Compound & Symmetry & Case & Functional & Result & experiment \\
\hline
Zr4AgGa & I422 & - & DFT (LDA) & electronic density of states near the Fermi level (within about 0.2 eV) 1.153 states/eV per atom & - \\
Ca3MgO4 & Cmmm & +1.6% uniaxial strain along [001] & r2SCAN+D3(BJ) & strain energy 1.977 meV per atom; uniaxial stress σ (positive in tension) 3.136 GPa & - \\
Ba3SiS4O & R3m & - & HSE06+BSE & binding energy of the lowest zero-momentum exciton 0.515 eV; refractive index at λ = 589 nm from the Bethe–Salpeter equation 2.371 & - \\
AuPbAs & R3m & - & DFT-PBEsol & lowest zone-center optical phonon frequency (negative if imaginary) 41.62 1/cm & - \\
ZnAlSbTe & R3m & -2% strain applied along the [1-100] axis & DFT-HSE06 & computed bandgap 1.92 eV & - \\
BaPtZn2Si & I4mm & - & r2SCAN+SOC & electronic density of states near the Fermi level (within about 0.2 eV) 0.374 states/eV per atom & - \\
Y3Hg2Ga & P4/mmm & - & DFT-PBEsol & E_form -0.62 eV atom⁻¹ & - \\
Hf2PbN & P63/mmc & - & DFT-HSE06 & cell volume per atom 17.2 A^3/atom & - \\
LiHgN & R3m & cell parameters taken from LiCdN & DFT-r2SCAN & electronic density of states near the Fermi level (within about 0.2 eV) 0.209 states/eV per atom & - \\
KRbLi2I4 & Amm2 & - & PBEsol+D3 & me* 0.32 m_e & - \\
ScAlCO & R-3m & - & DFT-PBEsol & cell volume per atom 11.5 A^3/atom & volume = 11.55 Å³/atom (293 K, diffraction) \\
RbK3Na2As2 & P3m1 & - & DFT-PBEsol & G_VRH 10.16 GPa; isotropic Young's modulus in the Voigt–Reuss–Hill (VRH) scheme 25.23 GPa; C11 33.47 GPa; C12 11.19 GPa; C13 8.54 GPa & - \\